First-principles data

zinc-blende ZnSe [F-43m]; DFT-HSE06; calculated minimum direct energy gap 2.430 eV [experiment: band gap 2.7 eV (p-type)]
zinc-blende GaP [F-43m]; AM05; calculated minimum direct energy gap 1.879 eV [experiment: smallest direct gap 2.76 eV (300 K)]
AlBNP [P3m1], (0001)-plane biaxial strain: +2.4%, cell clamped out of plane; GW (G0W0 from PBE); calculated minimum direct energy gap 2.230 eV
strontium fluoride (SrF2) [Fm-3m], in the unit cell of HgF2; PBEsol+D3(BJ); calculated minimum direct energy gap 7.679 eV
HfPtSi [F-43m], +1.2% biaxial strain in the (001) plane; HSE06@PBE; calculated minimum direct energy gap 2.624 eV
BaCu2Se2 [I4/mmm], (001)-plane biaxial strain: -1.5%; DFT-r2SCAN; calculated minimum direct energy gap 0.658 eV [experiment: unstrained BaCu2Se2 (Pnma): band gap 1.8 eV (powder, 295 K, diffuse reflectance)]
YGaN2 [P-4m2], -3% biaxial strain in the (001) plane, other dimensions held; GW (G0W0 from PBEsol); calculated minimum direct energy gap 2.922 eV
Zn2STe [P-4m2]; DFT-HSE06; calculated minimum direct energy gap 1.923 eV